Simulation summary

| crystal | space group | measured | theory | remark | enthalpy of formation [eV per atom] |
|---|---|---|---|---|---|
| intermetallic Ba2Al | I4/mmm | - | vdW-DF2 | - | -0.2 |
| MgGeZn2SO3 | Pmm2 | - | r2SCAN+rVV10 | - | -1.5 |
| Cd3ZnTeS3 | Pmm2 | - | r2SCAN meta-GGA | - | -0.8 |
| intermetallic HfTaMoRu | P4mm | - | PBEsol+SOC | doubtful: it includes the strain energy of another functional's geometry | -0.4 |
| TiMoP (titanium molybdenum phosphide) | Pmmn | - | MACE-MPA-0 (machine-learned potential) | doubtful: it relaxed to a cell whose proportions differ from the given one's by over 8% | -0.8 |
| Al2Ga2TeSSe4 | Pm | - | PBEsol+D3(BJ) | - | -0.6 |
| Ra2ZnF6 (radium zinc fluoride) | P-3m1 | - | PET-MAD-S 1.6 (machine-learned potential) | - | -3.7 |
| CsGaCdBr6 (cesium gallium cadmium bromide) | P312 | - | MACE-MPA-0 (machine-learned potential) | - | -1.2 |
| FeTaO4 (iron tantalum oxide) | F222 | - | r2SCAN+rVV10 | - | -2.5 |
| GaAl2BSb4 | Pm | - | DFT (PBEsol) | - | 0.1 |
| Al6N2P3As | P3m1 | - | MACE-MPA-0 (machine-learned potential) | - | -0.6 |
| AuCu3-type YPd3 | - | formation enthalpy -316 kJ/mol (direct synthesis calorimetry) | PET-OMAD-S (machine-learned potential) | - | -0.9 |
| intermetallic HfZrAg2 | P4mm | - | DFT (PBEsol) | - | -0.2 |
| HfZrVN3 (hafnium zirconium vanadium nitride) | P3m1 | - | PET-OMat-S (machine-learned potential) | not the ground state | -1.5 |
| Cu2MgGeS2Te2 | Fmm2 | - | HSE06 hybrid DFT | - | -0.5 |
| BaIr2Co | R3m | - | HSE06 hybrid DFT | - | -0.2 |
| AgHg2AlTe4 (silver mercury aluminum telluride) | I-42m | - | r2SCAN+rVV10 | - | -0.3 |
| ZrSn2S3Se3 | P3m1 | - | DFT-LDA | doubtful: it includes the strain energy of another functional's geometry | -0.8 |
| Ca3SeSi2C | Cmmm | - | SevenNet-l3i5 (machine-learned potential) | - | -0.5 |
| intermetallic LaAuPd2 | R3m | - | OFR2 | - | -0.6 |
| ThSi2-type BaGe2 | I41/amd | - | SCAN | doubtful: it includes the strain energy of another functional's geometry | -0.6 |
| intermetallic WPt4 | I4/m | - | PET-OMat-S (machine-learned potential) | - | -0.3 |
| Co2CrSe4 (cobalt chromium selenide) | P-42m | - | HSE06 hybrid DFT | doubtful: it includes the strain energy of another functional's geometry | -0.3 |
| KSrP (potassium strontium phosphide) | F-43m | - | SevenNet-l3i5 (machine-learned potential) | - | -0.7 |